Calculated properties

When AuSe (C2/m) is measured, a = 8.355, b = 3.663, c = 6.262 Å (X-ray diffraction, on the paper's own axes).
Q: What does r²SCAN+rVV10 give for AuSe (gold monoselenide) in C2/m, no. 12?
A: The lattice constant a is 8.332 Å, the lattice constant b is 3.685 Å, the lattice constant c is 6.345 Å and the cell angle β is 105.82 degrees.

Experimentally, ScAg (Pm-3m) has a = 3.412 Å (experimental lattice constant quoted from earlier work).
Task: estimate the rev-vdW-DF2 result for CsCl-type ScAg.
Answer: lattice constant a 3.405 Å

As measured, Ge (Fd-3m) has a = 5.66 Å.
Task: estimate the BLYP result for diamond-cubic Ge in Fd-3m.
Answer: lattice constant a 5.884 Å

In experiments on SmAlO3 (Pnma), a = 5.29, b = 7.474, c = 5.291 Å (diffraction, on the paper's own axes).
Task: estimate the B3LYP result for orthorhombic samarium orthoaluminate.
Answer: lattice constant a 5.358 Å, lattice constant b 7.529 Å and lattice constant c 5.311 Å

When VSi2 (P6422) is measured, a = 4.57, c = 6.37 Å (C40).
Q: What does AM05 give for C40 vanadium disilicide in P6₄22, no. 181?
A: The lattice constant a is 4.511 Å and the lattice constant c is 6.317 Å.

Q: What does BLYP give for K₂SiO₃ (potassium metasilicate) in P2₁/c, no. 14 (remark: it relaxed far from the starting structure)?
A: The lattice constant a is 6.367 Å, the lattice constant b is 13.591 Å, the lattice constant c is 16.132 Å and the cell angle β is 108.71 degrees.

In the lab, Ba2BiInSe5 (Cmc21) shows a = 4.328, b = 19.117, c = 13.181 Å (293 K, diffraction, on the paper's own axes).
Task: estimate the optB88-vdW result for Ba2BiInSe5 in Cmc21.
Answer: lattice constant a 4.358 Å, lattice constant b 19.251 Å and lattice constant c 13.265 Å

As measured, RuSe2 (Pa-3) has a = 5.933 Å (pyrite).
Q: What does HSE06+D3 give for RuSe₂ (ruthenium diselenide) in Pa3̄, no. 205?
A: The lattice constant a is 5.863 Å.

Measurements on Ca2MgSi2O7 (P-421m) find a = 7.843, c = 5.01 Å (akermanite (melilite type)).
Q: What does r2SCAN give for Ca2MgSi2O7 in P-421m?
A: The lattice constant a is 7.818 Å and the lattice constant c is 4.983 Å.

As measured, In4Se3 (Pnnm) has a = 15.29, b = 12.307, c = 4.081 Å (orthorhombic layered, powder XRD, on the paper's own axes).
Task: estimate the RPBE result for In₄Se₃ (tetraindium triselenide) in Pnnm, no. 58.
Answer: lattice constant a 12.840 Å, lattice constant b 16.789 Å and lattice constant c 4.189 Å

When ZrN (Fm-3m) is measured, a = 4.577 Å (fcc).
Task: estimate the LDA result for rock-salt zirconium mononitride.
Answer: lattice constant a 4.525 Å

Experimentally, ZrAl2 (P63/mmc) has a = 5.282, c = 8.748 Å (Zn2Mg type).
Q: What does revPBE+D3 give for hexagonal Laves phase zirconium dialuminide?
A: The lattice constant a is 5.209 Å and the lattice constant c is 8.604 Å.